Simulation summary

At the HSE06 level, rhombohedral SnKBr5 in R32, No. 155 shows a theoretical band gap of 2.97 eV.
Experimentally, RuLa2LiO6 (P21/c) has an ordered moment of 2.2 μB (powder, for Ru, neutron diffraction). According to r2SCAN, double perovskite RuLa2LiO6 has a largest atomic moment of 1.55 μB, a magnetisation of 0.00 T and a lead of parallel spins over the best other order of -17.9 meV per magnetic atom.
At the r²SCAN+rVV10 level, monoclinic CuTl2F4 in P2_1/c, No. 14 shows a density of 7.72 g/cm³, an energy above competing phases of 25 meV/atom and a cohesive energy of 3.66 eV/atom.
According to r2SCAN, trigonal Nb6Mg3O11 in P-3m1, No. 164 has a centre of the filled O p states of -5.34 eV.
At the r2SCAN level, hexagonal Sn2FeZr6 in P-62m, No. 189 (treated as non-magnetic) shows a density of 7.25 g/cm³, a cohesive energy of 5.41 eV/atom and a states at Fermi level of 1.069 per eV per atom.
At the r2SCAN level, PbTaS2 in P63/mmc shows a formation energy of -1.01 eV/atom.
In the lab, SiC (phase not stated) shows a formation enthalpy of -65.3 kJ/mol (298 K, marked uncertain). According to PBE, SiC in P-6m2 has a formation energy of 0.30 eV/atom.
According to HSE06, K2SrP4O12 in I-4 has a theoretical least direct gap of 7.70 eV.
At the r2SCAN level, cubic Pd3Y4 in I-43d, No. 220 shows a formation energy of -0.74 eV/atom.
When LiGdCl4 (I41/a) is measured, the volume is 22.91 Å³/atom (diffraction). At the r²SCAN+rVV10 level, LiGdCl4 in I41/a shows a volume of 22.6 Å³/atom.
At the G0W0 from HSE06 level, tetragonal K4TeO5 in I4, No. 79 (start: HSE06) shows a least direct gap by G0W0 from HSE06 of 5.22 eV and an excess of the least direct gap over the band gap by G0W0 from HSE06 of 0.09 eV.
At the r2SCAN level, La6CoSi3 in C2/m shows a density of 5.84 g/cm³, an energy above competing phases of 51 meV/atom, a cohesive energy of 4.73 eV/atom and a states at Fermi level of 0.63 per eV per atom.
At the r2SCAN level, CaNbO3 in P-1 shows a formation energy of -3.02 eV/atom.
At the r²SCAN+rVV10 level, trigonal InTl2Br3 in P-3m1, No. 164 shows a magnetic moment of 0.00 μB/atom.
At the HSEsol level, AgSn2SbSe4 in C2/m shows a theoretical band gap of 0.00 eV.
According to PBE, orthorhombic Be7B11 in C222, No. 21 has a density of 2.45 g/cm³, a cohesive energy of 5.29 eV/atom and a states at Fermi level of 0.07 per eV per atom.
According to r2SCAN, rhombohedral HfCaO3 in R32, No. 155 has a magnetic moment of 0.00 μB/atom.
At the r2SCAN level, triclinic CrNaF3 shows a density of 3.45 g/cm³, an energy above competing phases of 80 meV/atom and a cohesive energy of 4.26 eV/atom.
Experiment gives CrSi2 (P6422) a volume of 12.02 Å³/atom (diffraction). According to PBE, orthorhombic CrSi2 in Fddd, No. 70 has a volume of 11.9 Å³/atom.
At the r2SCAN level, trigonal RuSrSbO6 in P-31m, No. 162 shows a magnetic moment of 0.00 μB/atom.
At the r2SCAN level, orthorhombic PbAg2BaS4 in I222, No. 23 shows a formation energy of -0.79 eV/atom.
At the PBE level, tetragonal IrEuSi3 in I4mm, No. 107 shows a volume of 17.8 Å³/atom.
According to r2SCAN, Co2V3O10 in C2/m has a volume of 9.1 Å³/atom.
According to r²SCAN+rVV10, InTeCl in P21/c has a formation energy of -0.87 eV/atom.
At the r2SCAN level, NaMn4P3 in I4mm shows a volume of 20.0 Å³/atom.
At the r2SCAN level, Li3Y3Sb4 in I-43d shows a magnetic moment of 0.00 μB/atom.
Experimentally, Ag2TeS3 (Cc) has a volume of 22.90 Å³/atom (diffraction). At the r²SCAN+rVV10 level, monoclinic Ag2TeS3 in Cc, No. 9 shows a volume of 22.6 Å³/atom.
According to LDA against the same mixture, orthorhombic PtLa2Ge6 in Amm2, No. 38 (compare: mixture) has an energy in LDA above the mixture of its competing phases of 61 meV per atom.
According to r2SCAN, ZnMn2F6 in P42/mnm has a density of 4.26 g/cm³, an energy above competing phases of 4 meV/atom and a cohesive energy of 4.26 eV/atom.
In experiments on MnLiO2 (Pmmn), the ordered moment is 3.69 μB (for Mn, 11 K, neutron powder diffraction). According to r2SCAN, monoclinic MnLiO2 in C2, No. 5 has a largest atomic moment of 3.54 μB, a magnetisation of 1.32 T, a size of the spin polarisation at Fermi level of 100 % and a lead of parallel spins over the best other order of 7 meV per magnetic atom.
As measured, GdSi2 (tetragonal, I41/amd) has a density of 6.19 g/cm³. According to PBE, GdSi2 in P6/mmm has a density of 6.08 g/cm³, an energy above competing phases of 18 meV/atom, a cohesive energy of 4.86 eV/atom and a states at Fermi level of 0.44 per eV per atom.
At the r2SCAN level, cubic CoFe2Ti in F-43m, No. 216 shows a volume of 12.3 Å³/atom.